Simulation summary

Compound  Space group  Method  Formation energy [eV per atom]  lab value
Th3P4-type La₃Se₄  -  vdW-DF-cx  -2.09  formation enthalpy -1340 kJ/mol (298 K)
cubic Laves phase HfCo₂  -  r2SCAN+rVV10, corrected for spin-orbit coupling  -0.29  formation enthalpy -0.408 eV per atom (by direct synthesis calorimetry)
Ru₃Sn₇  #229  vdW-DF-cx  -0.21  -
CrB  Cmcm  HSE06+D3  -0.20  formation enthalpy -0.391 eV/atom (orthorhombic)